Simulation summary

When wurtzite mercury sulfide (started as wurtzite) is calculated with DFT (LDA), the Voigt–Reuss–Hill shear modulus is 16.82 GPa, the aggregate Young's modulus Y (VRH) is 47.26 GPa, the elastic stiffness constant C33 is 99.42 GPa, the elastic stiffness constant C44 is 14.20 GPa, the relative energy E_rel vs. the P63mc (form 1) polymorph is -5.59 meV per atom and the vt (polycrystal) is 1.453 km/s. Measurements on HgS (cinnabar, P3121) find a transverse speed of sound of 1.27 km/s. We ran DFT-PBEsol on Te₈Se (C2, No. 5) (remark: doubtful) and found that its Voigt–Reuss–Hill shear modulus is 22.77 GPa, its aggregate Young's modulus Y (VRH) is 56.22 GPa, its νH is 0.234, its longitudinal wave velocity of the polycrystalline aggregate is 3.170 km/s, its vt (polycrystal) is 1.867 km/s and its elastic-constant Debye temperature TD is 196.0 K. When ordered Ga₀.₆In₀.₄N (R3̄m, No. 166) is calculated with MACE-MPA-0 (machine-learned potential), the Voigt–Reuss–Hill shear modulus is 95.60 GPa, the aggregate Young's modulus Y (VRH) is 245.2 GPa, the elastic stiffness constant C11 is 329.7 GPa, the elastic stiffness constant C12 is 134.5 GPa, the elastic stiffness constant C13 is 96.19 GPa and the elastic stiffness constant C33 is 379.8 GPa. When ScTaInC (P3m1, No. 156) (P3m1 order with 33% unlike pairs) is calculated with SevenNet-l3i5 (machine-learned potential), the Voigt–Reuss–Hill shear modulus is 60.01 GPa, the aggregate Young's modulus Y (VRH) is 155.4 GPa, the maximum zone-centre vibrational frequency of the computational cell is 558.5 cm⁻¹, the total energy with respect to the P6̄m2-ordered phase is 0.753 meV per atom, the νH is 0.294 and the longitudinal wave velocity of the polycrystalline aggregate is 4.864 km/s. We ran PET-OMAD-S (machine-learned potential) on ordered In₀.₈Al₀.₂As (Cm, No. 8) and found that its Voigt–Reuss–Hill shear modulus is 25.84 GPa and its aggregate Young's modulus Y (VRH) is 66.98 GPa. We ran PET-OMat-S (machine-learned potential) on TiMoCN (R3m, No. 160) and found that its Voigt–Reuss–Hill shear modulus is 137.9 GPa, its aggregate Young's modulus Y (VRH) is 353.9 GPa, its elastic stiffness constant C11 is 469.1 GPa, its elastic stiffness constant C12 is 171.4 GPa, its elastic stiffness constant C13 is 182.9 GPa and its elastic stiffness constant C33 is 433.4 GPa. We ran MACE-MPA-0 (machine-learned potential) on NaCu₃HfSe₄ (P4̄3m, No. 215) and found that its Voigt–Reuss–Hill shear modulus is 12.48 GPa, its aggregate Young's modulus Y (VRH) is 34.06 GPa, its elastic stiffness constant C11 is 68.36 GPa, its elastic stiffness constant C12 is 28.70 GPa, its elastic stiffness constant C44 is 9.07 GPa and its νH is 0.365. We ran GFN1-xTB (tight binding) on wurtzite GaAs (P63mc) and found that its Voigt–Reuss–Hill shear modulus is 30.10 GPa, its aggregate Young's modulus Y (VRH) is 76.54 GPa, its ΔE relative to the ZB phase is 4.44 meV per atom, its νH is 0.271, its empirically predicted hardness HV is 4.545 GPa and its longitudinal wave velocity of the polycrystalline aggregate is 4.385 km/s. Measurements on GaAs (F-43m) find a Young's modulus of 119 GPa (single crystal), a Poisson's ratio of 0.24, a Knoop hardness of 7.5 GPa and a longitudinal speed of sound of 5.09 km/s (298 K). Measurements on GaAs (zincblende, F-43m) find a shear modulus of 48.8 GPa (isotropic polycrystal average).